Calculated properties

alpha-BeO<sub>4</sub>S, at 3 GPa
functional: PBEsol
lowest optical phonon at the zone centre (negative if imaginary): 196.8 cm⁻¹
mean lattice thermal conductivity at 300 K: 20.10 W/(m K)
lattice thermal conductivity across the c axis at 300 K: 20.26 W/(m K)
lattice thermal conductivity along the c axis at 300 K: 19.78 W/(m K)
mean lattice thermal conductivity at 300 K with a single isotope of each element: 20.16 W/(m K)

Pd<sub>2</sub>Zr (space group I4/mmm), on the lattice of TiPd2
functional: r2SCAN
lowest optical phonon at the zone centre (negative if imaginary): 176.4 cm⁻¹

H<sub>3</sub>Li<sub>3</sub>N<sub>2</sub> (space group Pm)
functional: PBEsol
lowest optical phonon at the zone centre (negative if imaginary): -187.1 cm⁻¹
mean electronic relative permittivity: 3.429
long-wavelength refractive index (mean over directions): 1.852

AlFeLa<sub>2</sub>O<sub>6</sub> (space group I4/m), +3% biaxial strain in the (001) plane, other dimensions held
functional: HISS
remark: not the ground state
lowest optical phonon at the zone centre (negative if imaginary): -104.0 cm⁻¹

NiPd<sub>2</sub> (space group I4/mmm), +2% uniaxial strain along [001]
functional: SevenNet-l3i5 (machine-learned potential)
remark: doubtful: it relaxed to a cell whose proportions differ from the given one's by over 8%
lowest optical phonon at the zone centre (negative if imaginary): 121.5 cm⁻¹

CdB2GeO6 (space group R-3), on the lattice of MgB2GeO6
functional: r2SCAN
lowest optical phonon at the zone centre (negative if imaginary): 167.3 cm⁻¹
mean electronic relative permittivity: 3.377
long-wavelength refractive index (mean over directions): 1.838
birefringence (extraordinary less ordinary index): -0.106

SrMgZnGa2 (space group I-4m2), +1.5% biaxial strain in the (110) plane
functional: HSE06
lowest optical phonon at the zone centre (negative if imaginary): 90.38 cm⁻¹

r-BN (space group R3m), +1% uniaxial strain along [11-20]
functional: rev-vdW-DF2
lowest optical phonon at the zone centre (negative if imaginary): 741.6 cm⁻¹
mean lattice thermal conductivity at 300 K: 291.1 W/(m K)
lattice thermal conductivity across the c axis at 300 K: 432.0 W/(m K)
mean lattice thermal conductivity at 300 K with a single isotope of each element: 340.2 W/(m K)
observed: unstrained BN (F-43m): thermal conductivity = 760 W/(m K) (300 K); unstrained BN (hexagonal, P63/mmc): thermal conductivity = 400 W/(m K) (in the basal plane)

CaCdO2 (space group R-3m)
functional: LDA
lowest optical phonon at the zone centre (negative if imaginary): 137.8 cm⁻¹

TaGeP (space group P4/nmm)
functional: HISS
lowest optical phonon at the zone centre (negative if imaginary): 87.96 cm⁻¹

AlCV<sub>2</sub> MAX phase (space group P6<sub>3</sub>/mmc), -2% uniaxial strain along [11-20]
functional: HSE06
lowest optical phonon at the zone centre (negative if imaginary): 114.6 cm⁻¹

Ba3SrGa4Si4 (space group P-6m2), -2.25% uniaxial strain along [0001], other dimensions held
functional: PBEsol
lowest optical phonon at the zone centre (negative if imaginary): 35.63 cm⁻¹

IrNbZr<sub>2</sub> (space group Ama2)
functional: PET-OMAD-S (machine-learned potential)
lowest optical phonon at the zone centre (negative if imaginary): 94.20 cm⁻¹

Rb2ZnCl4 (space group I4/mmm)
functional: r2SCAN
lowest optical phonon at the zone centre (negative if imaginary): 57.63 cm⁻¹
mean electronic relative permittivity: 2.754
long-wavelength refractive index (mean over directions): 1.660
birefringence (extraordinary less ordinary index): -0.039

Mg2GeO4 (space group Imma), at 4 GPa
functional: r2SCAN
lowest optical phonon at the zone centre (negative if imaginary): 162.5 cm⁻¹
mean electronic relative permittivity: 3.148
long-wavelength refractive index (mean over directions): 1.774
observed: Mg2GeO4 (spinel, Fd-3m) at ambient pressure: refractive index = 1.768 (at 589 nm)

F<sub>3</sub>Li<sub>2</sub>Rb (space group Immm)
functional: PET-MAD-S 1.6 (machine-learned potential)
lowest optical phonon at the zone centre (negative if imaginary): 114.4 cm⁻¹